Simulation summary

Task: estimate the GGA-PBEsol result for L11 CoPt.
Answer: electronic DOS in a window of about ±0.2 eV centered on the Fermi energy 1.032 states/eV per atom, mean magnitude of the group velocity on the Fermi surface 4.035 10⁵ m/s, spin polarization near the Fermi level -64.53 %, maximum site-projected spin moment 1.853 Bohr magnetons and E − E(CsCl-type) -137.1 meV atom⁻¹
When CoPt (P4/mmm) is measured, the ordered moment is 1.7 μB (for Co, on a powder).